C₂₀H₂₀F₆O₄PS₁₂ in #2 ([010] axis strained uniaxially by -0.75%) was studied in rVV10, where its volume per atom equals 11.7 Å³/atom. Measurements on unstrained C20H20F6O4PS12 (P-1) find a volume of 12.20 Å³/atom (293 K, diffraction). B2 CoGa in Pm-3m (-1.5% biaxial strain in the (111) plane) was studied in OFR2, where its density of states within about 0.2 eV of the Fermi energy equals 0.653 states/eV per atom, its ⟨v_F⟩ equals 2.637 10⁵ m/s, its E(ε) − E(0) equals 7.523 meV per atom and its half-trace of the in-plane stress tensor (compression negative) equals -6.374 GPa. Within optB86b-vdW, CsNaInBi in R3m is found to have a harmonic mean of the directional hole effective masses of 0.374 m₀. SrAuBi in #187 was studied in DFT-PBEsol, where its density of states within about 0.2 eV of the Fermi energy equals 0.315 states/eV per atom, its ⟨v_F⟩ equals 3.991 10⁵ m/s, its shear modulus (VRH average) equals 19.68 GPa, its isotropic Young's modulus in the Voigt–Reuss–Hill (VRH) scheme equals 51.83 GPa, its elastic constant C11 equals 108.9 GPa and its elastic constant C12 equals 68.60 GPa.